Calculated properties

HSE06 gives a (110)-oriented surface of SrV₂O₆ (space group C2/m) (13.4 Å thick film) (remark: doubtful: the cells may differ in a second way, such as a distortion that only some of them made, so their differences needn't come from the stated change) an electron affinity of 3.75 eV.

N12 gives a (101)-oriented surface of La₂Hf₂O₅Se₂ (space group I4/mmm) (8.0 Å thick film) an electron affinity of 2.34 eV.

r²SCAN+D3(BJ)-ATM gives a two-dimensional (2D) nanosheet of ordered W₀.₄Mo₀.₆S₀.₈Se₁.₂ (space group Cm) (layer count 2) (remark: doubtful) an electron affinity of 4.02 eV.

BEEF-vdW predicts that a (001)-oriented surface of NaScGe₂O₆ pyroxene (5.3 Å thick film) has an electron affinity of 4.01 eV.

r2SCAN gives a film with its surfaces parallel to the (11-20) planes of FrZnBi (thickness ~9 Å, Sb replacing the outermost Bi atoms) an electron affinity of 2.40 eV.

HLE17 predicts that the (010) surface of GaAlTe3 (space group Cc) (12.6 Å film) has an electron affinity of 5.20 eV.

r2SCAN predicts that a two-dimensional (2D) nanosheet of SnP₂O₆F₂ (space group P-3) (1-layer) has an electron affinity of 3.35 eV.

r2SCAN gives a (010)-oriented surface of Cd₃S₂Se (space group Cc) (10.9 Å thick film) an electron affinity of 4.35 eV.

HSE12 gives a two-dimensional (2D) nanosheet of BiSeI (space group P2₁/m) (1-layer) an electron affinity of 4.34 eV. When BiSeI (Pnma) is measured, the electron affinity is 4.1 eV (film, UPS ionisation energy minus the measured optical gap).

r2SCAN gives a two-dimensional (2D) nanosheet of Sc₂S₃ an electron affinity of 4.98 eV.

r2SCAN gives a (10-11)-oriented surface of CdO (space group P6₃/mmc) (8.2 Å thick film) an electron affinity of 5.37 eV.

PBEsol gives the (010) surface of ScBiSe3 (space group P21/m) (5.9 Å film) an electron affinity of 4.20 eV.

PBEsol gives a (100)-oriented surface of ordered CuIn₀.₅Ga₀.₅SeTe (space group C2) (11.8 Å thick film) an electron affinity of 3.93 eV.

HSE03 predicts that a (010)-oriented surface of SnZnO₂ (space group Pm) (11.9 Å thick film) has an electron affinity of 2.96 eV.

HSE12s predicts that a (11-20)-oriented surface of KBiSSe (space group R3m) (6.2 Å thick film) has an electron affinity of 3.21 eV.

rMS-RPBEl predicts that a (010)-oriented surface of double perovskite La₂ZnPtO₆ (11.4 Å thick film) has an electron affinity of 4.22 eV.

r2SCAN gives a (110)-oriented surface of Pb₄SnS₅ (space group C2/m) (7.8 Å thick film) an electron affinity of 3.52 eV.

r2SCAN gives S at the Cl position (S_{Cl}) (next to 1 Mg and 2 Mn) in a sheet of Mg₂MnCl₆ (on 1 of 18 sublattice sites) (remark: doubtful) an electron affinity of 6.21 eV.

r2SCAN predicts that a (010)-oriented surface of Pb₆S₅Te (space group C2/m) (12.8 Å thick film) has an electron affinity of 3.20 eV.

HSE06 predicts that a (010)-oriented surface of NiSiSe (space group Pca2₁) (11.4 Å thick film) has an electron affinity of 4.99 eV.

SG4 gives a (11-20)-oriented surface of Li₂SrSe₂ (space group P-3m1) (12.9 Å thick film) an electron affinity of 1.88 eV.

HISS gives the (11-20) surface of InAl3BAs5 (space group R3m) (7.9 Å film) an electron affinity of 3.94 eV.

r2SCAN gives a (10-11)-oriented surface of Li₂CaAg₂P₂ (space group R-3m) (10.9 Å thick film) an electron affinity of 3.07 eV.

HSE06 gives the (11-20) surface of Cs2PtF6 (space group P-3m1) (9.3 Å film) an electron affinity of 3.16 eV.